| Formula | Symmetry | Case | Functional | Remark | Result | experimental value |
|---|---|---|---|---|---|---|
| half-Heusler BiNiY | F-43m, cubic | - | GGA-PBEsol | - | atomic volume 21.8 Å³/atom | - |
| NiNbSi | F-43m, cubic | on the lattice of MoNiSi | GGA-PBE | - | magnetic moment 0.00 μB/atom | - |
| In2CaSi2 | P4mm, tetragonal | +1% uniaxial strain along [001] | PBE+D3(BJ) | - | atomic volume 27.6 Å³/atom | - |
| ZrN | P63/mmc | - | r²SCAN | - | lowest zone-centre optic mode frequency (negative when imaginary) 174.7 cm^-1 | - |
| Mn2ZrTiO6 | R3 | +1.5% uniaxial strain along [1-100], other dimensions held | GGA-PBEsol | - | mean nearest-neighbor separation 1.990 Å; minimum first-shell distance around Mn 2.054 Å; maximum distance from Mn to its first-shell neighbors 2.320 Å | - |
| GeBi2Se2Te2 | - | sheet | r²SCAN | doubtful: it includes the strain energy of another functional's geometry | ΔHf -0.23 eV per atom | - |
| VTaO5 | P21/m, monoclinic | -1.5% biaxial strain in the (010) plane | GGA-PBEsol | doubtful | electron effective mass m* 4.52 m0 | - |
| TiCoLa2O6 | P4/mmm, tetragonal | - | AM05 | doubtful | maximum site-projected spin moment 0.510 Bohr magnetons | TiCoLa2O6 (P21/c): ordered moment = 2.88 μB (for Co, 1.5 K, neutron powder diffraction) |